Computed values

## Zr₂As (No. 139), at 4 GPa
HSE06 results
lowest ω_opt(Γ) (< 0 if imaginary): 98.02 1/cm

## Zr₂AuAg (No. 123)
PBEsol results
elastic stiffness c13: 122.7 GPa
elastic stiffness c33: 183.8 GPa
elastic stiffness c44: 75.10 GPa
isotropically averaged Drude plasma energy: 6.710 eV
ωp (basal plane): 7.108 eV
free-carrier plasma energy in the c direction: 5.834 eV

## CaYPt2 (C2)
LDA results
theoretical Eg: 0.00 eV

## C54 TiSi₂, -1.2% biaxial strain in the (001) plane
AM05 results
volume per atom: 13.4 Å³ per atom
observed: unstrained TiSi2 (Fddd): volume 14.14 Å³/atom (diffraction)

## 2H-SiC (P63mc), -0.75% biaxial strain in the (11-20) plane
GFN1-xTB (tight binding) results
volume per atom: 11.2 Å³ per atom
observed: unstrained SiC (P63mc): volume 10.34 Å³/atom (diffraction)

## Nb₂BSb (No. 194)
HSE06 results
theoretical Eg: 0.00 eV

## BaCaBeSb2 (Cmc21), -1.6% biaxial strain in the (100) plane
HISS results
theoretical Eg: 0.71 eV

## VPbO₂ (No. 166), +3% uniaxial strain along [1-100], other dimensions held
PBEsol+DMFT results
maximum PM-phase persistent d-shell moment: 1.958 Bohr magnetons
maximum instantaneous local moment of a d shell: 2.170 Bohr magnetons

## ZrTe₃ (No. 11)
LDA results
volume per atom: 28.1 Å³ per atom
observed: volume 28.95 Å³/atom (293 K, diffraction)

## La₂AgCuSi₂ (No. 187)
PBEsol results
remark: doubtful: two programs disagree under PBEsol
free-carrier plasma energy in the c direction: 0.890 eV
ρ × λ parallel to the c axis: 157.6 10⁻¹⁶ Ω m²

## NbMo₂Cu (No. 40)
PBEsol results
volume per atom: 14.9 Å³ per atom

## H₄GeNCl₃ (No. 146), at 1 GPa
PBEsol+D3(BJ) results
volume per atom: 15.2 Å³ per atom